Crystal & Space group & System & measured & Functional & Remark & Theoretical lowest direct band-gap energy E_dir [eV] \\
\hline
ordered Sn0.25Ge0.75Se0.5Te0.5 & C2/m & - & - & PW91 & doubtful: the gap is so narrow that the bands may be crossed or inverted & 0.018 \\
calcium cadmium tin fluoride Ca2CdSnF8 & P4mm & - & - & PBE+D3 & - & 3.278 \\
antifluorite sodium monosulfide & Fm-3m & - & - & HSE03 & - & 3.333 \\
Cs2PNO6 & Pm & (100) in-plane biaxial strain of +2% & - & PBE0@PBE & - & 5.828 \\
AuInCr4S8 & F-43m & spins alternating (001) planes & - & PBE+rVV10L & - & 0.634 \\
InAlPAs & Pmm2 & +3% biaxial strain in the (001) plane, other dimensions held & - & PBE0@PBE & - & 1.884 \\
HgPbSTe & R3m & - & - & LDA & - & 0.576 \\
K2TiCl6 & P21/c & - & - & HSEsol & - & 3.500 \\
GeSi7 & P-43m & - & - & LDA & - & 0.260 \\
Al3B5N6P2 & P3m1 & - & - & HSE06 & - & 0.553 \\
t-hafnium(IV) oxide & - & [100], [001] shear strain component = +4.5% & unstrained HfO2 (monoclinic, P21/c): smallest direct gap 5.61 eV (powder, 300 K, diffuse reflectance) & GW (G0W0@PBE) & - & 6.498 \\
wurtzite AlN & P63mc & -2.4% biaxial strain in the (10-10) plane & unstrained AlN (wurtzite, P63mc): band gap 6.2 eV (298 K) & r²SCAN+D3(BJ) & - & 5.128 \\
CaTiMoO6 & P312 & -2% uniaxial strain along [0001] & - & LAK & - & 3.197 \\
sodium aluminum sulfide NaAlS2 & I4_1/amd & - & - & r²SCAN & - & 3.157 \\
AsSI & Pnma & -2% biaxial strain in the (001) plane & - & PBE0@PBE & - & 2.914 \\
Sb2Ge2Se2S3 & P3m1 & - & - & rev-vdW-DF2 & - & 0.228 \\
tin platinum sulfide SnPt2S6 & P-31m & (0001) in-plane biaxial strain of -1% & - & GW (G0W0@PBE) & - & 1.880 \\
Rb6GaAlO6 & Cm & -2.4% biaxial strain in the (001) plane & - & HSE06@PBE & - & 4.090 \\
ordered Mg0.2Hg0.8S & I-4 & - & - & HSE06 & - & 1.156 \\
ScInAl2O6 & R3 & on the lattice of ScTiAl2O6 & - & PBE & - & 3.805 \\
zirconium(IV) selenide (ZrSe2) & P-3m1 & +1% [1-100] uniaxial strain & unstrained ZrSe2 (P-3m1): smallest direct gap 1.61 eV & HSE06 & doubtful: the step to a band edge, which was taken from another method's bands, may not hold here & 1.585 \\
palladium zinc phosphide PdZnP4 & Pc & - & - & HSEsol & - & 1.395 \\
LiNbO3 & C2/m & - & LiNbO3 (R3c): smallest direct gap 4.12 eV (optical absorption) & PBEsol & - & 3.618 \\
In2AlAs3 & I-4m2 & on the lattice of In2AlP3 & - & PBE0@PBE & - & 2.355 \\